According to vdW-DF2, AgGaPdPt (#99) has a volume of 17.5 Å³/atom.
According to r2SCAN, Cd<sub>2</sub>N<sub>2</sub>Sr (#164) has a volume of 16.7 Å³/atom.
At the PBEsol level, Rb2PdS2 (Cmc21) shows a volume of 26.5 Å³/atom.
According to PET-OMat-S (machine-learned potential), CoGe<sub>2</sub>Zr<sub>2</sub> (#12) (under 15 GPa) has a volume of 15.6 Å³/atom.
According to r2SCAN, In<sub>5</sub>ZnZr<sub>4</sub> (#123) has a volume of 21.4 Å³/atom.
At the PBEsol level, V3RhPt4 (Amm2) (at 16 GPa) shows a volume of 13.2 Å³/atom.
At the r2SCAN+SOC level, In2Zr2Se3S3 (Pm) shows a volume of 24.6 Å³/atom.
According to PET-OMat-S (machine-learned potential), molybdenum mononitride (#194) has a volume of 10.1 Å³/atom. Experimentally, MoN (P63mc) has a volume of 10.01 Å³/atom (diffraction).
At the PBEsol level, Ge<sub>3</sub>O<sub>8</sub>Sn<sub>5</sub> (#107) shows a volume of 15.8 Å³/atom.
At the HSE06+D3(BJ) level, C10H12O8 (P-1) (at 6 GPa) shows a volume of 7.7 Å³/atom. Experimentally, C10H12O8 (P-1) at ambient pressure has a volume of 9.93 Å³/atom (295 K, diffraction).
At the rVV10 level, litharge (lead(II) oxide) (+2% axial strain in the [100] direction) shows a volume of 20.8 Å³/atom. In the lab, unstrained PbO (P4/nmm) shows a volume of 19.65 Å³/atom (30 K, diffraction).
At the PBEsol level, Cd<sub>2</sub>GaLiSSe<sub>3</sub> (#9) shows a volume of 24.7 Å³/atom.
At the r2SCAN level, AsIn<sub>2</sub>PS<sub>6</sub> (#59) shows a volume of 25.4 Å³/atom.
According to r2SCAN+D3(BJ), 2H-niobium disulfide (-1% axial strain in the [11-20] direction) has a volume of 19.0 Å³/atom.
At the rev-vdW-DF2 level, GeSe<sub>3</sub>Ti (#148) shows a volume of 22.7 Å³/atom.
At the PBEsol level, AlGa<sub>2</sub>Hf<sub>6</sub>N<sub>3</sub> (#12) shows a volume of 15.2 Å³/atom.